DFT results

| formula | symmetry | system | method | theoretical minimum direct band gap [eV] | experimental value |
|---|---|---|---|---|---|
| ScBi2S4Br | C2/m | - | r²SCAN | 2.373 | - |
| SrGe<sub>2</sub>Se<sub>3</sub> | P-3m1 | - | GW (G0W0 from PBE) | 1.176 | - |
| BaBeGeO<sub>4</sub> | Cm | - | AM05 | 4.264 | - |
| KCuF<sub>2</sub> | R-3m | - | mBJ | 3.632 | - |
| Cs<sub>2</sub>GeCl<sub>5</sub>Br | I4mm | under uniaxial strain of +0.8% in the [110] direction | HSE | 3.228 | - |
| rhombohedral LaAlO<sub>3</sub> | R-3c | biaxially strained by +0.8% in the (10-10) plane | HSE | 5.166 | unstrained LaAlO3 (rhombohedral perovskite, R-3c): band gap 5.5 eV (single crystal, 300 K, VUV optical absorption) |
| KRbMgZn<sub>2</sub>Se<sub>4</sub> | Cm | - | HSE | 2.991 | - |
| CdZn3S4 | Amm2 | -0.8% biaxial strain in the (001) plane | HSE | 2.829 | Cd0.25Zn0.75S (alloy, P63mc): band gap 3.2 eV (film, optical absorption) |